Calculated properties

According to DFT-r2SCAN, Sc3HfTi2N6 (C2/m) (remark: metallic, and in good metals electrons carry most of the heat) has a bulk over shear modulus of 1.32, a longitudinal sound speed of 8.84 km/s, a transverse sound speed of 5.42 km/s, a mean sound speed of 5.98 km/s, a Debye temperature of 808 K and a minimum lattice thermal conductivity of 2.3 W/(m K).
According to DFT-r2SCAN, monoclinic Ir2AlSr6O12 (C2/m) has a log moment slope with log volume of 0.04 and a hydrostatic bulk modulus of 141 GPa.
At the DFT-r2SCAN level, tetragonal Sn2Zr3Sc (P-4m2) shows an electrons per atom (filled shells, Sc 3d) of 1.9, a band centre from the Fermi level (filled shells, Sc 3d) of -1.41 eV, an electrons per atom (filled shells, Zr 4d) of 3.1, a band centre from the Fermi level (filled shells, Zr 4d) of -1.55 eV, an electrons per atom (filled shells, Sn 5s) of 1.3 and a band centre from the Fermi level (filled shells, Sn 5s) of -7.84 eV.
According to DFT-r2SCAN, UCu2As2 (P-3m1) has a states at Fermi level with spin-orbit coupling of 0.36 per eV per atom.
According to DFT-r2SCAN, triclinic Cu4MgGa2Al2O20As4 (P1) has a formation energy of -1.67 eV/atom.
At the DFT-r2SCAN level, Ba3CaPa2N6 (C2/m) shows a distance to the next valence band of 0.25 eV.
According to DFT-r2SCAN, tetragonal Pt3PdCa2Ge4 (P-4m2) has a permittivity at 633 nm (ε1) of -12 and a permittivity at 633 nm (ε2) of 13.
At the DFT-r2SCAN level, tetragonal GaPdNb2 (P4/mmm) shows an electrons per atom (filled shells, Nb 4d) of 4.3, a band centre from the Fermi level (filled shells, Nb 4d) of -2.24 eV, an electrons per atom (filled shells, Pd 4d) of 9.1, a band centre from the Fermi level (filled shells, Pd 4d) of -3.75 eV, an electrons per atom (filled shells, Ga 4s) of 1.1 and a band centre from the Fermi level (filled shells, Ga 4s) of -7.25 eV.
According to DFT-r2SCAN, edenharterite PbTlAs3S6 has a r2SCAN gap without the coupling of 1.98 eV.
According to DFT-r2SCAN, hexagonal Zn3Ti (P6_3/mmc) has a resistivity times mean free path along worst axis of 17.6 ×10⁻¹⁶ Ω m².
According to DFT-r2SCAN, monoclinic SnInSr2 (P2_1/m) (remark: metallic, and in good metals electrons carry most of the heat) has a bulk over shear modulus of 1.41, a longitudinal sound speed of 3.67 km/s, a transverse sound speed of 2.22 km/s, a mean sound speed of 2.45 km/s, a Debye temperature of 222 K and a minimum lattice thermal conductivity of 0.42 W/(m K).
At the r2SCAN+U level, tetragonal calcium manganese oxide shows a gap slope with pressure of 32.5 meV/GPa, a calculated gap slope with log volume of -6.31 eV, a calculated least direct gap slope with log volume of -6.15 eV, a log moment slope with log volume of 0.48 and a hydrostatic bulk modulus of 194 GPa. In experiments on CaMnO3 (orthorhombic perovskite, Pnma), the bulk modulus is 154.4 GPa (powder, energy-dispersive XRD under pressure).
According to DFT-r2SCAN, hexagonal Hg6BaK (P-6m2) has a formation energy of -0.37 eV/atom.
According to DFT-r2SCAN, monoclinic Nb6CS2 (P2_1/c) has a permittivity at 633 nm (ε1) of -0.36 and a permittivity at 633 nm (ε2) of 25.
According to DFT-r2SCAN, tetragonal Ni4Mg8Y (I4/mmm) has an elastic constant (C11) of 148 GPa, an elastic constant (C12) of 34.0 GPa, an elastic constant (C13) of 30.7 GPa, an elastic constant (C33) of 147 GPa, an elastic constant (C44) of 21.2 GPa and an elastic constant (C66) of 18.2 GPa.
At the DFT-r2SCAN level, trigonal RuRhSrO6 (P312) shows a quadrupole coupling size (O) of 3.33 MHz and a highest NQR line (O) of 0.926 MHz.